First-principles data

Compound & Space group & Case & measured & Theory & Static dielectric constant \\
\hline
sinoite (Si2N2O) & - & +1.2% axial strain in the [100] direction & unstrained Si2N2O (Cmc21): static permittivity = 6.17 (dielectric measurement at 1 MHz) & LDA & 6.2 \\
CdCl2 & R-3m & ε_biax = +2% in the (0001) plane, all other strains zero & - & PBE+D3(BJ) & 7.3 \\
high quartz (SiO2) & - & (0001) in-plane biaxial strain of +2.4% & unstrained SiO2 (amorphous, vitreous silica): static permittivity = 4 & GGA-PBE & 4.5 \\
ScYSi2O7 & C2 & - & - & GGA-PBEsol & 10.1 \\
AlBN2 & Pmc21 & +3% uniaxial strain along [100], other dimensions held & - & GGA-PBEsol & 12.5 \\
ordered LiCl0.5Br0.5 & P3m1 & (0001) in-plane biaxial strain of +2% & - & GGA-PBEsol & 5.0 \\
MgO & - & (111) in-plane biaxial strain of -2.4% & unstrained MgO (periclase, Fm-3m): static permittivity = 9.65 (at 1 MHz) & GGA-PBE & 9.5 \\
MgNa2C2O6 & R-3 & at 2.5 gigapascals & - & r²SCAN & 6.2 \\